In₅AlP₅Sb [No. 156] by r²SCAN => theoretical electronic band gap 0.00 eV
Mg₃Mn₃Se₂Te₄ [No. 156] by HSE => formation enthalpy -0.98 eV/atom
LaAu₂Li₂ [No. 139], -1.6% biaxial strain in the (001) plane by r²SCAN => strain perpendicular to the (001) plane 1.697 %
CrAg₅ [No. 12] by optB88-vdW => D(E) averaged from about 0.4 eV below to about 0.4 eV above EF 0.357 states/eV per atom, largest atomic spin magnetic moment 3.946 μ_B
CdHg₅S₅Se [No. 156] by HSE => theoretical lowest direct bandgap 0.384 eV, directionally averaged hole effective mass (harmonic mean) 0.185 m₀
SnAsSe [Pnna] by r²SCAN+rVV10 => D_calc 5.163 g/cc, average distance from each atom to its closest neighbor 2.518 Å, lattice parameter a 5.445 Å, b-axis lattice constant 10.86 Å, c-axis length 11.86 Å, avg. NN distance at the Sn site (4 neighbors) 2.604 Å
cadmium hexafluorozirconate [No. 163] by PET-MAD-S 1.6 (machine-learned potential) => cell volume per atom 15.6 Å3/atom
Sr₃Ga₃Ge₂TaO₁₄ [No. 150] by r²SCAN+D3(BJ) => lowest optical-branch frequency at the BZ center (negative for an imaginary mode) 58.88 1/cm, average electronic part of the relative permittivity 3.378, n∞ (orientational average) 1.838, ne − no 0.065
Hf₂VS₆ [No. 148], at 2 GPa by OFR2 (remark: doubtful) => D(E) averaged from about 0.2 eV below to about 0.2 eV above EF 0.397 states/eV per atom
MnBeSe₂ [No. 122] by r²SCAN (remark: not the ground state) => magnetic moment per atom 1.25 μB per atom
BaSnCuSe₃ [No. 11], +2% biaxial strain in the (010) plane, other dimensions held by GGA-PBEsol => D(E) averaged from about 0.4 eV below to about 0.4 eV above EF 0.474 states/eV per atom, E_strained − E_unstrained 4.980 meV atom⁻¹, average in-plane normal stress (+ tensile, − compressive) 1.385 GPa
VTeS [P2/m], spins alternating (001) planes by r²SCAN+D3(BJ) => D(E) averaged from about 0.4 eV below to about 0.4 eV above EF 0.508 states/eV per atom, largest atomic spin magnetic moment 1.440 μ_B, total energy referenced to the ferromagnetically initialised calculation -0.02 meV per V atom
UCoGa [No. 189], +2.4% biaxial strain in the (0001) plane by GGA-PBEsol => lattice parameter a 6.586 Å, c-axis length 3.861 Å, D_calc 12.60 g/cc, average distance from each atom to its closest neighbor 2.595 Å, shortest center-to-vertex distance in the U coordination polyhedron 2.756 Å, longest U–neighbour distance in the first coordination sphere 3.408 Å; vs experiment: unstrained UCoGa (P-62m): a = 6.693 Å (295 K); unstrained UCoGa (P-62m): density 11.96 g/cm³ (300 K)
Ti3Mo2C2N3 [R3m] by GGA-PBEsol => formation enthalpy -1.00 eV/atom
C2N2S [Cmce] by rVV10 => theoretical electronic band gap 3.55 eV
Hg₃Zn₃SSe₅ [No. 156], on the lattice of Hg3Cd3SSe5 by GGA-PBEsol => C44 17.71 GPa, Poisson's ratio (Voigt–Reuss–Hill average) 0.252, longitudinal wave velocity of the polycrystalline aggregate 3.111 km s⁻¹, aggregate shear-wave velocity VS 1.790 km s⁻¹, Debye temperature derived from elastic moduli 194.8 K